Simulation summary

compound; space group; case; functional; remark; theoretical smallest direct gap [eV]; observed
silicon dioxide; No. 181; -; PBE0@PBE; -; 8.488; SiO2 (P42/mnm): optical gap = 8.75 eV (single crystal, 290 K, optical absorption threshold)
InAl7N8; P3m1; -; GGA-PBEsol; -; 1.416; -
yttrium orthoniobate; No. 115; -; GW (G₀W₀@PBE); -; 3.115; YNbO4 (C2/c): optical gap = 4.4 eV (at an unstated temperature, from Tauc plots of transmittance, on a single crystal)
SnGeSe2; No. 129; -; r2SCAN meta-GGA; doubtful: the gap is so narrow that the bands may be crossed or inverted; 0.363; -
CdPb5O6; -; sheet, -0.5% uniaxial strain in its plane, at right angles to a shortest lattice vector; HSE06@PBE; -; 3.286; -
titanium orthosilicate; No. 109; under biaxial strain of +1.5% in the (100) plane; DFT-LDA; -; 1.332; -
thallium gallium ditelluride; -; two-dimensional structure, in-plane uniaxial ε = +1.5%, ⊥ shortest lattice translation, other dimensions kept constant; revPBE; -; 0.658; -
zinc-blende tin monocarbide; -; uniaxially strained by +0.8% along [110]; HSE06@PBE; -; 1.478; -